Simulation summary

1. SrHg3Ti4O12 [R3, No. 146]: r²SCANh (remark: without LO-TO splitting) maximum zone-center phonon frequency (no LO-TO splitting) 760 cm⁻¹
2. La2LuYTi4O10S4 [Amm2]: r2SCAN (remark: without LO-TO splitting) maximum zone-center phonon frequency (no LO-TO splitting) 887 cm⁻¹
3. MgZnIn4Ge2N8 [P-4, No. 81]: r²SCANh (remark: without LO-TO splitting) maximum zone-center phonon frequency (no LO-TO splitting) 734 cm⁻¹
4. KBiTa4O4F16 [Pnn2, No. 34]: r²SCANh (remark: without LO-TO splitting) maximum zone-center phonon frequency (no LO-TO splitting) 975 cm⁻¹
5. BaTi2O5 (BT2) [C2, No. 5]: r2SCAN (remark: without LO-TO splitting) maximum zone-center phonon frequency (no LO-TO splitting) 885 cm⁻¹ [expt.: highest zone-centre phonon 881.5 cm⁻¹ (confocal Raman)]